| formula | space group | case | method | remark | result | measured |
|---|---|---|---|---|---|---|
| Ir3Ga2B (iridium gallium boride) | Pmm2 | - | DFT-HSE06 | - | energy of formation -0.48 eV/atom | - |
| CaNb2O6 | C2/m | +1% biaxial strain in the (001) plane, other dimensions held | DFT-PBEsol | without LO-TO splitting | top optical phonon 842 cm-1 | unstrained CaNb2O6 (Pbcn): highest zone-centre phonon 904 cm⁻¹ (powder, FT-Raman at room temperature) |
| BaAuZnGe2 (barium gold zinc germanide) | I4mm | - | MACE-MPA-0 (machine-learned potential) | - | elastic constant C44 31.51 GPa; Poisson's ratio (Hill average) 0.316; longitudinal speed of sound in a polycrystal 3.387 km/s; transverse speed of sound in a polycrystal 1.757 km/s; elastic Debye temperature 205.2 K | - |
| AgGaTe2 (silver gallium telluride) | R-3m | - | DFT-PBEsol | - | volume 23.8 Å³/atom | AgGaTe2 (I-42d): volume 29.51 Å³/atom (diffraction) |
| LiInRuH6 | P312 | - | DFT-HSE06 | - | calculated band gap 2.94 eV | - |
| Sc2SbSe | R3m | on the lattice of Sc2SbTe | DFT-HSE06 | - | density of states within about 0.2 eV of the Fermi level 0.659 states/eV per atom; mean Fermi velocity 3.010 10⁵ m/s | - |
| marshite (CuI) | - | at a pressure of 1 GPa | DFT-PBEsol | - | bulk modulus 55 GPa | CuI (F-43m) at ambient pressure: bulk modulus 35.5 GPa |
| Mg5Zn2O7 (magnesium zinc oxide) | I4/mmm | at a pressure of 10 GPa | DFT-r2SCAN | - | mean lattice thermal conductivity at 300 K 30.08 W/(m K); lattice thermal conductivity across the c axis at 300 K 33.69 W/(m K); mean lattice thermal conductivity at 300 K with a single isotope of each element 31.54 W/(m K) | - |
| WC-type RuB | - | - | PET-OMAD-S (machine-learned potential) | without LO-TO splitting | top optical phonon 574 cm-1 | - |
| intermetallic Cu4Zn3Al | I4/mmm | - | DFT-HSE06 | - | elastic constant C33 129.2 GPa; elastic constant C44 98.86 GPa; Poisson's ratio (Hill average) 0.314; longitudinal speed of sound in a polycrystal 4.849 km/s; transverse speed of sound in a polycrystal 2.525 km/s; elastic Debye temperature 357.4 K | - |
| MnTe (manganese telluride) | F-43m | - | DFT-HSE06 | - | calculated band gap 1.68 eV | MnTe (zincblende, F-43m): band gap 3.2 eV (film) |
| spinel Mg2GeO4 | - | - | MN15 | - | volume 10.1 Å³/atom | volume 10.01 Å³/atom (diffraction) |
| Ga3P2As | I-4m2 | - | DFT-PBEsol | - | lowest optical phonon at the zone centre (negative if imaginary) 79.08 cm⁻¹ | - |
| intermetallic NbNi2 | Immm | biaxial ε∥ = +3.6%, (001) plane | MS1 | - | calculated band gap 0.00 eV | - |
| AcInSe2 | P21/m | on the lattice of AcInTe2 | DFT-r2SCAN | - | calculated smallest direct gap 1.819 eV | - |
| intermetallic Sr2PdCu | R3m | - | DFT (LDA) | - | volume 29.7 Å³/atom | - |
| Cs2TeI6 | Fm-3m | - | DFT-r2SCAN | - | calculated smallest direct gap 1.893 eV | - |
| rutile SnO2 | P42/mnm | - | HISS | - | calculated band gap 4.39 eV | band gap 3.6 eV (300 K, optical) |
| La3Y3InGa2Ge3 | C2 | biaxial ε∥ = -1.5%, (001) plane | DFT-r2SCAN | - | longest distance from Ge to its first shell of neighbours 2.748 Å; strain normal to the (001) plane 0.863 % | - |
| Zn3BeN2O | P4/mmm | - | DFT-r2SCAN | - | volume 10.1 Å³/atom | - |
| intermetallic ZnLaScCd | I-4m2 | with the lattice vectors of MgLaScCd | DFT-r2SCAN | - | mean distance to the nearest neighbour 3.263 Å; mean distance from the Zn site to its 8 nearest neighbours 3.263 Å | - |
| intermetallic Co2Pd3Pt3 | Fmmm | - | DFT-PBEsol | - | Poisson's ratio (Hill average) 0.323; longitudinal speed of sound in a polycrystal 4.852 km/s; transverse speed of sound in a polycrystal 2.479 km/s; elastic Debye temperature 344.2 K | - |
| BiGaO3 (bismuth gallium oxide) | R-3 | - | HSE06+D3(BJ) | - | elastic Debye temperature 296.0 K | - |
| Pd5SbGe | P4/mmm | - | DFT-PBEsol | - | bulk modulus 173 GPa | - |
| ZnGa2SnN4 | I-4 | - | DFT-r2SCAN | - | mean electron mass 0.12 m_e | - |
| Zr4V3CrGe4 | C2/m | - | DFT-PBEsol | - | transverse speed of sound in a polycrystal 3.389 km/s; elastic Debye temperature 443.7 K | - |
| BeLi2Cl4 (beryllium lithium chloride) | I-42m | with the lattice vectors of BeLi2Br4 | DFT-PBEsol | - | lowest optical phonon at the zone centre (negative if imaginary) 69.32 cm⁻¹; mean electronic relative permittivity 2.333; long-wavelength refractive index (mean over directions) 1.528; birefringence (extraordinary less ordinary index) 0.017 | - |
| MgZnTe2 | P-4m2 | 2 + 2 superlattice | DFT-r2SCAN | - | mean lattice thermal conductivity at 300 K 10.87 W/(m K); lattice thermal conductivity across the c axis at 300 K 11.72 W/(m K); lattice thermal conductivity along the c axis at 300 K 9.155 W/(m K); mean lattice thermal conductivity at 300 K with a single isotope of each element 11.26 W/(m K) | - |
| YCd2NbO6 | R3 | - | DD-r2SCANH | - | calculated band gap 4.89 eV | - |
| intermetallic CsSn4Bi3 | P4/mmm | - | r2SCAN+SOC | - | energy of formation -0.02 eV/atom | - |
| BeO (beryllium oxide) | P42/mnm | at a pressure of 5 GPa | Tersoff (force field) | - | volume 7.8 Å³/atom | BeO (P42/mnm) at ambient pressure: volume 6.97 Å³/atom (diffraction) |
| Rb2AuInBr4 (rubidium gold indium bromide) | P2/m | - | DFT-PBEsol | - | bulk modulus 10 GPa | - |